Task: estimate the GGA-PBEsol result for hcp Ag (P63/mmc) (started as hcp).
Answer: bulk resistivity at room temperature 1.9 μΩ cm
When Ag (fcc, Fm-3m) is measured, the resistivity is 1.6 μΩ cm (293 K).

Q: What does GGA-PBEsol give for Cu3Au-type NbIr3?
A: The bulk resistivity at room temperature is 7.7 μΩ cm.

Q: What does GGA-PBEsol give for AlB2-type TaB2 (-1.2% uniaxial strain along [11-20])?
A: The bulk resistivity at room temperature is 9.3 μΩ cm.
As measured, unstrained TaB2 (hexagonal, P6/mmm) has a resistivity of 37 μΩ cm.

Task: estimate the GGA-PBEsol result for HfZrCN (P3m1) (on the lattice of HfNbCN).
Answer: bulk resistivity at room temperature 19.2 μΩ cm

Task: estimate the GGA-PBEsol result for fluorite-type PtGa2 (-1% biaxial strain in the (110) plane).
Answer: bulk resistivity at room temperature 11.1 μΩ cm
In the lab, unstrained PtGa2 (Fm-3m) shows a resistivity of 19.05 μΩ cm (single crystal, 293 K, four-probe).

Q: What does GGA-PBEsol give for TaMoCAs (P3m1)?
A: The bulk resistivity at room temperature is 55.6 μΩ cm.

Q: What does r²SCAN give for NaCl-type ScSb (at 3 GPa)?
A: The bulk resistivity at room temperature is 14.3 μΩ cm.

Task: estimate the r²SCAN result for SrZn5 (No. 191).
Answer: bulk resistivity at room temperature 15.1 μΩ cm

Task: estimate the GGA-PBEsol result for B2 CoAl (No. 221).
Answer: bulk resistivity at room temperature 3.8 μΩ cm
Experiment gives it a resistivity of 14 μΩ cm (295 K).

Q: What does GGA-PBEsol give for Nb2AlC MAX phase?
A: The bulk resistivity at room temperature is 16.2 μΩ cm.
Experimentally, it has a resistivity of 29 μΩ cm (300 K).

Task: estimate the GGA-PBEsol result for Hf2Pd (I4/mmm) (on the lattice of Hf2Au).
Answer: bulk resistivity at room temperature 31.2 μΩ cm

Q: What does r²SCAN give for beta′-MgAg?
A: The bulk resistivity at room temperature is 3.8 μΩ cm.
Experimentally, it has a resistivity of 4.873 μΩ cm.

Q: What does r²SCAN give for LaMg2 (No. 227) (on the lattice of LaAl2)?
A: The bulk resistivity at room temperature is 40.3 μΩ cm.

Task: estimate the r²SCAN result for NbMoCN (No. 156).
Answer: bulk resistivity at room temperature 42.5 μΩ cm

Q: What does GGA-PBEsol give for rock-salt NbC (Fm-3m) (at 1.5 GPa)?
A: The bulk resistivity at room temperature is 17.5 μΩ cm.
Measurements on NbC (Fm-3m) at ambient pressure find a resistivity of 51.1 μΩ cm (298 K).

Q: What does GGA-PBEsol give for RhPtRuAl3 (No. 99)?
A: The bulk resistivity at room temperature is 9.0 μΩ cm.

Task: estimate the GGA-PBEsol result for Pt7Li (No. 225).
Answer: bulk resistivity at room temperature 9.6 μΩ cm

Task: estimate the GGA-PBEsol result for C15 LaRh2 (No. 227).
Answer: bulk resistivity at room temperature 27.7 μΩ cm

Q: What does GGA-PBEsol give for HfMoN2 (No. 187) (remark: doubtful)?
A: The bulk resistivity at room temperature is 136.0 μΩ cm.

Q: What does GGA-PBEsol give for ordered In0.5Al0.5P (No. 166)?
A: The bulk resistivity at room temperature is 47.4 μΩ cm.

Q: What does GGA-PBEsol give for L10 PdAu?
A: The bulk resistivity at room temperature is 2.6 μΩ cm.
Experimentally, PdAu (alloy, Fm-3m) has a resistivity of 23.53 μΩ cm (293 K, recommended value from a critical evaluation of measurements).

Q: What does r²SCAN give for CuAl2 (No. 225) (on the lattice of AuAl2)?
A: The bulk resistivity at room temperature is 6.2 μΩ cm.
In the lab, unstrained CuAl2 (body-centered tetragonal, I4/mcm) shows a resistivity of 8 μΩ cm.

Q: What does GGA-PBEsol give for rock salt HfC?
A: The bulk resistivity at room temperature is 13.5 μΩ cm.
When HfC (Fm-3m) is measured, the resistivity is 45 μΩ cm (rock salt).

Task: estimate the r²SCAN result for Rb (Fm-3m).
Answer: bulk resistivity at room temperature 4.5 μΩ cm
Experiment gives Rb (bcc, Im-3m) a resistivity of 13.1 μΩ cm (298 K).

Task: estimate the GGA-PBEsol result for Au2CuAl (No. 119).
Answer: bulk resistivity at room temperature 10.9 μΩ cm

Task: estimate the r²SCAN result for WGe (P-6m2).
Answer: bulk resistivity at room temperature 13.8 μΩ cm

Q: What does GGA-PBEsol give for Ba (No. 229)?
A: The bulk resistivity at room temperature is 30.5 μΩ cm.
In experiments on it, the resistivity is 36 μΩ cm (bcc, 273 K).

Q: What does GGA-PBEsol give for hcp Hf (+3% shear strain between [0001] and [11-20])?
A: The bulk resistivity at room temperature is 31.9 μΩ cm.
In experiments on unstrained Hf (hcp, P63/mmc), the resistivity is 33.7 μΩ cm (298 K, commercially pure, 0.2-3% Zr).

Task: estimate the GGA-PBEsol result for hcp Cd (No. 194) (+1.6% uniaxial strain along [0001]).
Answer: bulk resistivity at room temperature 13.1 μΩ cm
Experiment gives unstrained Cd (hcp, P63/mmc) a resistivity of 7.3 μΩ cm (293 K).

Task: estimate the GGA-PBEsol result for Ti2CuAl (No. 123).
Answer: bulk resistivity at room temperature 28.9 μΩ cm

Q: What does r²SCAN give for rock salt ScS (No. 225)?
A: The bulk resistivity at room temperature is 34.3 μΩ cm.
Measurements on it find a resistivity of 20 μΩ cm (300 K).

Q: What does GGA-PBEsol give for Hf2Au (No. 139) (+0.8% biaxial strain in the (001) plane)?
A: The bulk resistivity at room temperature is 30.4 μΩ cm.